Computed values

Ag5CsTe3 [P4_2/mnm, #136]
functional: r²SCAN, corrected for spin-orbit coupling
formation energy: -0.36 eV per atom

zinc-blende boron phosphide
functional: HSE06+D3
volume: 11.3 Å³ per atom
experiment: volume = 11.77 Å³/atom (diffraction)

indium fluoride [R-3c, #167]
functional: HSE06+D3
lattice constant a: 5.316 Å
lattice constant c: 14.546 Å
experiment: a = 5.419, c = 14.43 Å (VF3 type)

CeNiC2 [Amm2]
functional: RPBE, Reuss's bound, as under hydrostatic pressure
bulk modulus: 121 GPa

Ag2GeS3 [Cmc2_1, #36]
functional: HSE06
formation energy: -0.31 eV per atom
experiment: formation enthalpy = -198 kJ/mol (298 K, EMF)

lead sesquioxide [P2_1/c, #14]
functional: PBE
volume: 16.3 Å³ per atom
experiment: volume = 15.28 Å³/atom (diffraction)

lanthanum vanadate [P2_1/c, #14]
functional: PBE0
remark: the highest of several in any direction
LO phonon at Γ: 969 cm⁻¹

ZrSiS [P4/nmm]
functional: PET-OMAD, harmonic, on a structure that the potential relaxed and DFT didn't
remark: without LO-TO splitting
highest zone-center phonon frequency: 358 cm⁻¹
experiment: highest zone-centre phonon = 347 cm⁻¹ (tetragonal PbFCl-type, single crystal, 300 K, Raman spectroscopy)

Cr2Ca3Si3O12 [Ia-3d, #230]
functional: r²SCANh
lattice constant a: 11.978 Å
experiment: a = 11.999 Å (garnet, 299 K, X-ray diffraction)

Zn2P2S6 [C2/m]
functional: r²SCAN+D4
lattice constant a: 5.945 Å
lattice constant b: 10.297 Å
lattice constant c: 6.783 Å
cell angle β: 106.88 degrees
experiment: a = 5.97 Å (on the paper's own axes)

spinel CuRh2S4 [Fd-3m]
functional: RPBE
longitudinal speed of sound: 5.12 km/s
transverse speed of sound: 2.46 km/s
Debye temperature: 316 K

molybdenum tribromide [Pmmn, #59]
functional: revPBE+D3
lattice constant a: 6.010 Å
lattice constant b: 11.213 Å
lattice constant c: 6.482 Å
experiment: a = 6.077, b = 11.442, c = 6.605 Å (X-ray diffraction, on the paper's own axes)